Calculated properties

SiGe (R3̄m) was studied in rev-vdW-DF2, where its formation energy from the elements equals 0.43 eV atom⁻¹.
An atomically thin sheet of Ge₃BiSb₅Te₁₂ was studied in PET-OMat-S (machine-learned potential), where its formation energy from the elements equals -0.13 eV atom⁻¹.
Measurements on NiTe (P63/mmc) find a formation enthalpy of -37.6 kJ/mol, or -0.195 eV/atom (NiAs type, 298 K). NiAs-type NiTe (P63/mmc) was studied in SevenNet-0 (machine-learned potential), where its formation energy from the elements equals -0.20 eV atom⁻¹.
Within MACE-MPA-0 (machine-learned potential), Pb₂SnHfO₆ (P4/mmm) is found to have a Voigt–Reuss–Hill shear modulus of 79.32 GPa, a VRH Young's modulus of 203.9 GPa, an elastic stiffness constant C11 of 265.8 GPa, an elastic stiffness constant C12 of 119.1 GPa, an elastic stiffness constant C13 of 94.68 GPa and an elastic stiffness constant C33 of 277.8 GPa.
Au₇In₃Sn₂Bi₃ (P3m1) (-1.5% equibiaxial strain in (0001)) was studied in PET-MAD-S 1.6 (machine-learned potential), where its E(ε) − E(0) equals 0.845 meV atom⁻¹ and its average in-plane stress (tensile positive) equals -0.403 GPa.
AlGaP2 (P-4m2) (-2.25% uniaxial strain along [110]) was studied in PET-OMAD-S (machine-learned potential), where its wavenumber of the lowest-lying optical phonon at the Brillouin zone centre (negative if imaginary) equals 108.1 cm-1.
Within DFT-PBE, an atomically thin sheet of InBiPF (remark: doubtful) is found to have a CBM depth below vacuum of 4.83 eV.
Ti₆SnSb (P6̄m2) (7.5 GPa) was studied in DFT (r2SCAN), where its computed energy gap equals 0.00 eV.
Within PET-OMat-S (machine-learned potential), RuIr₃Sn₄ (R3) (remark: without LO-TO splitting) is found to have an ω_max(Γ) of 194 cm-1.
Experimentally, ZrNi (Cmcm) at ambient pressure has a volume of 16.65 Å³/atom (diffraction). ZrNi (R3̄m) (7.5 GPa) was studied in DFT-PBE, where its average volume per atom equals 16.6 Å^3/atom.
A sheet of Bi2SSeTe was studied in DFT (LDA), where its CBM effective mass equals 0.10 m_0.
TiTaSiGe (Pmmm) was studied in revTPSS, where its average DOS within approximately ±0.2 eV of the Fermi level equals 0.477 states/eV per atom.
Ga₃AlP₄ (P3m1) was studied in DFT-PBEsol (remark: without LO-TO splitting), where its ω_max(Γ) equals 443 cm-1.
Within DFT-PBE, HfTiV₂O₈ (Cmm2) (uniaxial strain ∥ [100]: -2.4%) is found to have a lattice constant a of 6.369 angstrom, a b lattice parameter of 6.663 angstrom, a cell length c of 6.138 angstrom, a ρ of 5.817 g/cm^3, an average nearest-neighbour interatomic distance of 1.877 angstrom and a shortest V–neighbor distance in the first coordination shell of 1.779 angstrom.
Within HSE06@PBE, InGaS2 (P63mc) (on the lattice of InGaSe2) is found to have a computed energy gap of 1.15 eV.
Within PBE+D3(BJ), ZrSnSe₄ (P2/m) (+1.5% equibiaxial strain in (100)) is found to have an average volume per atom of 25.6 Å^3/atom.